1. AgAs2In3Se2 [P-4m2]: r2SCAN+rVV10 density 5.66 g/cm³, energy above competing phases 11 meV/atom, cohesive energy 3.25 eV/atom
2. Ca3Cu4Zn4 [I-43m]: r²SCAN energy of formation -0.2 eV/atom
3. beta-B3O5Tl: r²SCAN density 4.75 g/cm³, energy above competing phases -6 meV/atom, cohesive energy 6.21 eV/atom
4. ordered Cd0.5Zn0.5O [Pna21]: r2SCAN+rVV10 shear modulus 25 GPa, Young's modulus 70 GPa
5. Al8B12Hf9 [P-3m1]: r²SCAN volume 13 Å³/atom
6. Fe5SiSb2 [I4/mcm]: r²SCAN energy of formation 0.2 eV/atom
7. YHf2GaN [Cmcm], (023) surface: r²SCAN work function 3.8 eV
8. Ge3NiPr [Cmmm]: r²SCAN energy of formation -0.6 eV/atom
9. Ag8HfK8Mg8O32Sn7 [P1]: r2SCAN+rVV10 volume 13 Å³/atom
10. AlCu3Zn2 [P-3m1], (10-12) surface, slab: large: the study of adsorption in BEEF-vdW (on RPBE's structures) spread of the adsorption energy of H over BEEF-vdW's ensemble 0.08 eV, spread of the adsorption energy of CO over BEEF-vdW's ensemble 0.10 eV, spread of the adsorption energy of H less that of CO over BEEF-vdW's ensemble 0.08 eV
11. Ga9Pt2Tm3 [Immm]: r²SCAN bulk modulus 102 GPa
12. Na2PPt3 [R-3m], (0001) surface: r²SCAN (remark: on (0001), O next to Na, H to Na and Pt) barrier to splitting gaseous H2O in r2SCAN 0.36 eV, barrier to splitting adsorbed H2O in r2SCAN 1.06 eV, transition-state energy for splitting H2O in r2SCAN 0.36 eV
13. Ba2WO2N2 [P21/c], (001) surface: r²SCAN semilocal electron affinity 0.02 eV, semilocal ionisation energy 3.37 eV
14. C2MoZr [R-3m]: r²SCAN net moment 0.0 μB/atom
15. Ge6ScTe2 [R-3m]: r²SCAN net moment 0.0 μB/atom
16. O7TiV2 [C2/c]: r²SCAN density 2.41 g/cm³, energy above competing phases 22 meV/atom, cohesive energy 6.12 eV/atom
17. AlLiO2 [I-42d]: PBE0 volume 10 Å³/atom; vs lab value: AlLiO2 (P41212): volume 10.52 Å³/atom (diffraction)
18. GeN2Sc3 [P63/mmc]: r²SCAN shear modulus 109 GPa, Young's modulus 263 GPa
19. NiO6V2 [C2/m]: r2SCAN+U volume 12 Å³/atom; vs lab value: NiO6V2 (P-1): volume 10.88 Å³/atom (diffraction)
20. NiPd5 [P4/mmm], (001) surface: r²SCAN surface energy 1.7 J/m2
21. NNb [P-62m]: r²SCAN energy of formation -1.3 eV/atom; vs lab value: NNb (phase not stated): formation enthalpy -237.7 kJ/mol (298 K)
22. CoNb [Pm-3m]: r²SCAN density 8.62 g/cm³, cohesive energy 5.71 eV/atom, states at Fermi level 0.368 per eV per atom
23. Fe2Co3Al [P-3m1]: r²SCAN energy of formation -0.3 eV/atom
24. HN2Zr4 [C2/m], neutral N vacancy: r²SCAN change of the net moment by a vacancy 0.00 μB
25. Y5AgSe8 [C2/m]: r²SCAN bulk modulus 51 GPa
26. Hf2N [R-3m]: r²SCAN computed band gap 0.0 eV
27. Nb2MnFeSi2 [P21/m]: r²SCAN shear modulus 110 GPa, Young's modulus 275 GPa
28. Ca2La2Mn2O9 [P321]: HSE (remark: the magnetic order is undecided) largest atomic moment 2.51 μB, magnetisation 0.12 T, lead of parallel spins over the best other order -2 meV per magnetic atom
29. In8Li5Rh3 [Pm-3m], (110) surface: r²SCAN (remark: on the Li3RhIn4 side of (110), C next to Rh, O to In and Li) energy of CO2's fragments side by side in r2SCAN -1.95 eV
30. Mo2NaNb3O14 [R32]: HSE volume 16 Å³/atom
31. Co4CuPd2Te12 [C2/m], (001) surface: RPBE adsorption energy of CH3 by RPBE 0.90 eV
32. Cs2NaYBr6 [R-3m], (01-12) surface: r²SCAN surface energy 0.1 J/m2